Computed values

When Y2O3 (Ia-3) is measured, the volume is 15.07 Å³/atom (298 K, diffraction).
Q: What does PBEsol give for yttrium oxide (Y2O3) [R-3c]?
A: The volume is 14.3 Å³/atom.